Simulation summary

| compound | space group | case | method | remark | energy of formation [eV per atom] | observed |
|---|---|---|---|---|---|---|
| GeSn₃S₇Te | R3m, No. 160 | - | SevenNet-0 (machine-learned potential) | - | -0.31 | - |
| Sn₆PbSi₃ | Cm, No. 8 | - | SevenNet-0 (machine-learned potential) | - | 0.18 | - |
| Sb₂Te₃ | C2/c, No. 15 | - | r2SCAN+D3(BJ) | - | 0.01 | Sb2Te3 (R-3m): formation enthalpy = -59.05 kJ/mol (powder, 298 K, EMF with glycerol electrolyte) |
| GeSc2Sb2Te7 | P3m1 | - | DFT (LDA) | doubtful: it includes the strain energy of another functional's geometry | -0.57 | - |
| Pb₂Hg₃S₅ | I-4m2, No. 119 | - | DFT (LDA) | - | -0.27 | - |
| Lu₃Mn₃Ga₂Si | P-6, No. 174 | spins ferromagnetic | DFT-PBEsol | - | -0.37 | - |
| GaAlNP | P3m1 | - | MACE-MPA-0+D3(BJ) (machine-learned potential) | - | -0.49 | - |
| LiCoF₄ | I4₁/amd, No. 141 | - | DFT-PBE | - | -2.10 | - |
| HfPbGeSiO₈ | P-1, No. 2 | - | LAK | doubtful: it includes the strain energy of another functional's geometry | -2.27 | - |
| VB₂ | P6₃/mmc, No. 194 | - | DFT-PBE | - | -0.63 | VB2 (P6/mmm): formation enthalpy = -203.67 kJ/mol (298 K) |
| ThCoGa4 | Cmcm | - | DFT-PBEsol | - | -0.53 | - |
| CuInNCl | R3m, No. 160 | - | optB88-vdW | - | -0.16 | - |
| SrSnO₃ | Imma, No. 74 | - | MACE-MPA-0 (machine-learned potential) | - | -2.38 | - |
| Zn2SeTe | R-3m | - | DFT (LDA) | - | -0.27 | - |
| TiV3O8 | C2/m | - | DFT-PBEsol | - | -2.58 | - |
| ZnSiO3 | Ibam | - | DFT (LDA) | doubtful: it includes the strain energy of another functional's geometry | -2.54 | ZnSiO3 (phase not stated): formation enthalpy = -294.6 kcal/mol, or -2.555 eV/atom (298 K) |